Formula  Symmetry  System  Theory  Remark  Result  experiment
RhClI2  C2/m  -  HSE12s  -  calculated smallest direct gap 2.274 eV; hole mass (harmonic mean over directions) 1.112 m_e  -
CsGaH4  Pnma  (1 0 0) surface plane, d_slab = 14.8 Å  HISS+SOC  doubtful: the cells may differ in a second way, such as a distortion that only some of them made, so their differences needn't come from the stated change  calculated smallest direct gap 6.274 eV  -
K3In2Br5  I4/mmm  (1 1 0) surface plane, d_slab = 6.5 Å  HSE  -  calculated smallest direct gap 3.623 eV  -
CaMgP2Se6  R3  sheet, 1-layer  HSE06+D3  -  calculated smallest direct gap 3.176 eV  -
In3AlN3P  Cm  (010) surface, 10.7 Å film  r²SCAN  -  calculated smallest direct gap 0.711 eV  -
HfP2O6F2  P-3m1  sheet, 1 layer  LDA  -  calculated smallest direct gap 4.842 eV  -
MgZrN2  Pnma  (0 0 1) surface plane, d_slab = 11.1 Å  HSE  -  calculated smallest direct gap 2.506 eV  -
KGeNO  Pca21  (1 0 0) surface plane, d_slab = 14.4 Å  r²SCAN  -  calculated smallest direct gap 2.835 eV  -
rhodium tribromide (RhBr3)  C2/m  sheet, 2 monolayers  HISS  -  calculated smallest direct gap 3.499 eV  -
CdHg2Se2Te  Cmc21  (1 1 0) surface plane, d_slab = 13.2 Å  sX-LDA  -  calculated smallest direct gap 1.165 eV  -
Sr2ZnPBi  P21/m  (0 1 0) surface plane, d_slab = 8.9 Å  r²SCAN  -  calculated smallest direct gap 1.142 eV  -
GaPbIO6  P312  (11-20) surface plane, d_slab = 10.3 Å  HSEsol  -  calculated smallest direct gap 3.559 eV  -
ordered Rb0.2K0.8F  -  (110) film, approx. thickness: 11 Å, orientation: {321} (parent cubic basis), substitution: Na for outermost K  r²SCAN  -  calculated smallest direct gap 5.224 eV  -
LiI  Fm-3m  (110) surface, 10.5 Å film  GW (G0W0 from r2SCAN)  -  calculated smallest direct gap 6.165 eV  bulk LiI (Fm-3m): band gap 6.4 eV
CaZnSbH  R-3m  (11-20) surface plane, d_slab = 8.6 Å  HISS+SOC  -  calculated smallest direct gap 1.966 eV  -
KVCl6  F-43m  (1 1 0) surface plane, d_slab = 10.2 Å  HISS  -  calculated smallest direct gap 2.511 eV  -